Calculated properties

We ran DFT (PBEsol) on CuMgSe2 (R3m) (-1% uniaxial strain along [0001]) and found that its volume is 22.8 Å³/atom. We ran DFT (PBE) on Hf5NiSn3 (P63/mcm) and found that its volume is 20.5 Å³/atom. When GaAlN2 (P3m1) (-0.5% uniaxial strain along [1-100]) is calculated with MACE-MPA-0 (machine-learned potential), the volume is 11.2 Å³/atom. When alpha-cesium tin tribromide is calculated with PET-MAD-S 1.6+D3(BJ) (machine-learned potential), the volume is 38.8 Å³/atom. When Fe7Pd (Im-3m) is calculated with DFT-LDA, the volume is 11.2 Å³/atom. We ran DFT (PBEsol) on Hg4S2SeTe (Pmmm) (remark: doubtful) and found that its volume is 22.9 Å³/atom. When GaAlB2N4 (P3m1) (at 8 GPa) is calculated with rev-vdW-DF2, the volume is 7.8 Å³/atom. We ran DFT (PBE) on Pb2HfZrO6 (R3m) (at 6 GPa) and found that its volume is 14.2 Å³/atom. When Sr2TiBiO6 (Fm-3m) is calculated with DFT (PBEsol), the volume is 13.9 Å³/atom. When FeSi-type AlPt is calculated with PET-MAD-S 1.6 (machine-learned potential), the volume is 14.5 Å³/atom. When PtIrNi2Si4 (Pm) is calculated with DFT (PBEsol), the volume is 13.2 Å³/atom. When Ga3AlO6 (Cm) (-1% biaxial strain in the (001) plane) is calculated with DFT (PBEsol), the volume is 10.1 Å³/atom. When Co3NiSb3As5 (Pm) is calculated with DFT (PBE), the volume is 17.8 Å³/atom. Experimentally, AlN (P63mc) has a volume of 10.43 Å³/atom (diffraction). We ran DFT (PBE) on cubic aluminum nitride (F-43m) and found that its volume is 10.7 Å³/atom. When Ru4GeSi3 (R3) is calculated with DFT (PBEsol), the volume is 13.2 Å³/atom. We ran EAM (force field) on PdNi5 (P-6m2) and found that its volume is 11.8 Å³/atom. We ran DFT (PBE) on Na4Tl2CSe (R-3m) and found that its volume is 25.7 Å³/atom. We ran rev-vdW-DF2 on Si3C2Ge (P3m1) (at 1.5 GPa) and found that its volume is 13.7 Å³/atom. When PbSiGe2 (R3m) (-3% biaxial strain in the (11-20) plane) is calculated with DFT (PBE), the volume is 26.2 Å³/atom. When Pb3HfZr2O9 (P3m1) (-1.5% biaxial strain in the (0001) plane) is calculated with LAK, the volume is 14.7 Å³/atom. When CuBiCl4 (R-3m) is calculated with DFT (r2SCAN), the volume is 24.0 Å³/atom. When BaInP (I41md) (at 1.5 GPa) is calculated with optB86b-vdW, the volume is 28.9 Å³/atom. When Mg2GaAl3O8 (Cm) (-0.75% uniaxial strain along [010]) is calculated with DFT (PBEsol), the volume is 10.0 Å³/atom. Measurements on YNbO4 (C2/c) at ambient pressure find a volume of 12.22 Å³/atom (diffraction). We ran SevenNet-l3i5 (machine-learned potential) on yttrium niobate (P-4m2) (at 12 GPa) and found that its volume is 11.0 Å³/atom. We ran DFT (PBEsol) on Ba2HfTe4 (I4/mmm) and found that its volume is 37.0 Å³/atom. When ZrSiC2 (P3m1) (-2% biaxial strain in the (0001) plane) is calculated with DFT (PBE), the volume is 13.1 Å³/atom. We ran MACE-MPA-0 (machine-learned potential) on CuNi4GaSe8 (F-43m) and found that its volume is 19.2 Å³/atom. We ran DFT-LDA on CdSn2ZnO4 (Imm2) (at 3 GPa) and found that its volume is 14.8 Å³/atom. We ran PET-OMat-S (machine-learned potential) on Pb3ZrNb2O9 (Cmmm) (+2.4% biaxial strain in the (001) plane) and found that its volume is 14.6 Å³/atom. We ran DFT (PBEsol) on RbLuAsI (R3m) (at 1 GPa) and found that its volume is 31.8 Å³/atom. When MoSi2-type Au2Al (I4/mmm) is calculated with EAM (force field), the volume is 17.4 Å³/atom. As measured, KCdF3 (Pnma) has a volume of 16.13 Å³/atom (diffraction). We ran RPBE on cubic potassium cadmium fluoride (Pm-3m) and found that its volume is 18.6 Å³/atom.